Computed values

PBEsol run on germanium carbide (space group Cm), +2.4% uniaxial strain along [010] finished: longest distance from Ge to its first shell of neighbours = 2.552 Å, mean transverse strain = -0.344 %
PET-OMat-S (machine-learned potential) run on B2 CoAl (space group Pm-3m) finished: shear modulus (Hill average) = 101.8 GPa, Young's modulus (Hill average) = 256.0 GPa, elastic constant C11 = 260.2 GPa, elastic constant C12 = 133.9 GPa, elastic constant C44 = 140.2 GPa, Poisson's ratio (Hill average) = 0.258; vs measured: Young's modulus = 294 GPa (B2)
PET-OMAD-S (machine-learned potential) run on LuScIn₂N₄ (space group Cm) (remark: without LO-TO splitting) finished: highest zone-center phonon frequency = 557 cm-1
r²SCAN run on TiNbN₂ (space group P6̄m2) finished: net magnetic moment = 0.2 μB/atom
PBEsol run on Li₂AgAl (space group F4̄3m) finished: lattice constant a = 6.244 Å, density = 4.059 g/cm³, mean distance to the nearest neighbour = 2.704 Å; vs measured: a = 6.35 Å
MACE-MPA-0+D3(BJ) (machine-learned potential) run on Hg3AsSe4I (space group P63mc), +3.38% shear strain between [1-100] and [11-20] finished: energy relative to the unstrained cell = 1.620 meV/atom, shear stress = 0.525 GPa
PET-OMAD-S (machine-learned potential) run on Ti3Bi (space group P63/mmc), -2% biaxial strain in the (0001) plane finished: energy relative to the unstrained cell = 8.296 meV/atom, mean in-plane stress, positive in tension = -3.936 GPa
PET-OMAD-S (machine-learned potential) run on FeB-type titanium monosilicide (space group Pnma), +1.2% shear strain between [010] and [100] finished: energy relative to the unstrained cell = 0.895 meV/atom, shear stress = 1.661 GPa
PBE+D3(BJ) run on CuB₂I₈ (space group P3̄m1) finished: density = 4.865 g/cm³, mean distance to the nearest neighbour = 2.297 Å, lattice constant a = 7.548 Å, lattice constant c = 7.613 Å, mean distance from the Cu site to its 6 nearest neighbours = 2.834 Å
PBE run on In₆AlN₇ (space group C2/m) (remark: without LO-TO splitting) finished: highest zone-center phonon frequency = 547 cm-1
PBE+D3(BJ) run on Mo₂SSe₂Te (space group P3m1) finished: volume = 20 Å³/atom
PBEsol run on WTiSi2 (space group P-6m2) finished: density of states within about 0.2 eV of the Fermi level = 0.434 states/eV per atom, mean Fermi velocity = 4.641 10⁵ m/s
PBEsol run on AuAg₂Sn (space group Pmm2), -1.6% biaxial strain in the (010) plane finished: lattice constant a = 2.967 Å, lattice constant b = 9.518 Å, lattice constant c = 5.250 Å, density = 11.90 g/cm³, mean distance to the nearest neighbour = 2.866 Å, shortest distance from Au to its first shell of neighbours = 2.838 Å
PBE+D3(BJ) run on PbGeAs₂ (space group R3m) finished: lattice constant a = 3.982 Å, lattice constant c = 26.25 Å, density = 5.940 g/cm³, mean distance to the nearest neighbour = 2.528 Å
PBEsol run on Mo₃CrN₄ (space group C2/m), +1.5% uniaxial strain along [0001], other dimensions held finished: mean distance to the nearest neighbour = 2.121 Å, shortest distance from Mo to its first shell of neighbours = 2.166 Å, longest distance from Mo to its first shell of neighbours = 2.171 Å
LDA (VWN) run on Sb₂STe₂ (space group R3m), +0.5% biaxial strain in the (0001) plane (remark: doubtful: the k-points may have missed a band edge, or a crossing of bands) finished: calculated band gap = 0.4 eV
MACE-MPA-0 (machine-learned potential) run on VMoTe₂ (space group P3̄m1) finished: shear modulus (Hill average) = 35.73 GPa, Young's modulus (Hill average) = 93.34 GPa, elastic constant C11 = 113.0 GPa, elastic constant C12 = 68.08 GPa, elastic constant C13 = 61.22 GPa, elastic constant C33 = 115.0 GPa
PBE run on NbMoN₂ (space group P3̄m1), P-3m1 order with 62% unlike pairs finished: density = 8.604 g/cm³, mean distance to the nearest neighbour = 2.200 Å, lattice constant a = 5.796 Å, lattice constant c = 5.754 Å
PBEsol run on BeZn₂SSe₂ (space group P3m1) finished: volume = 20 Å³/atom
LDA run on ScBiFe₂O₆ (space group R3) (remark: doubtful) finished: mean electron effective mass = 4.40 m_e
PBEsol run on PbSnO₂Se (space group I4mm) finished: volume = 17 Å³/atom
LDA run on ScInN₂ (space group C2/m), +0.8% uniaxial strain along [001] finished: mean electron effective mass = 0.15 m_e
PET-OMAD-S (machine-learned potential) run on HfZr₂TiO₈ (space group Pm), +1.2% shear strain between [010] and [100] finished: energy relative to the unstrained cell = 0.208 meV/atom, shear stress = 0.640 GPa
PBE run on Ta2NbVO10 (space group Pm), -0.75% uniaxial strain along [001] finished: calculated band gap = 1.5 eV
PBEsol run on cesium tetrachlorocuprate(II) (space group I4/mmm) finished: density = 3.873 g/cm³, mean distance to the nearest neighbour = 2.683 Å, lattice constant a = 4.979 Å, mean distance from the Cu site to its 6 nearest neighbours = 2.437 Å
PBE run on face-centered cubic platinum finished: bulk modulus = 242 GPa; vs measured: bulk modulus = 279 GPa
MACE-MPA-0 (machine-learned potential) run on Ti₂W₂RuCu₃ (space group I4mm) finished: elastic constant C44 = 73.31 GPa
PBE run on Hf₃ZrC₃O (space group Pmmm) finished: density of states within about 0.2 eV of the Fermi level = 0.202 states/eV per atom
PBE+D3 run on CaIn2Si2 (space group P4mm), +1% biaxial strain in the (001) plane finished: volume = 28 Å³/atom
PET-OMat-S (machine-learned potential) run on copper silver sulfide (space group Cmcm), at 20 GPa finished: volume = 14 Å³/atom; vs measured: AgCuS (Cmcm) at ambient pressure: volume = 18.00 Å³/atom (diffraction)
PBEsol run on Nb2TiVO8 (space group Cm), +0.75% uniaxial strain along [010] (remark: doubtful: the average over energy may be far from the value at the Fermi level itself, and can even change the other way) finished: density of states within about 0.4 eV of the Fermi level = 0.403 states/eV per atom, spin polarisation near the Fermi level = 62.71 %
MACE-MPA-0+D3(BJ) (machine-learned potential) run on GaInO₃ (space group R32), -0.75% uniaxial strain along [0001] finished: energy relative to the unstrained cell = 0.388 meV/atom, uniaxial stress, positive in tension = -1.453 GPa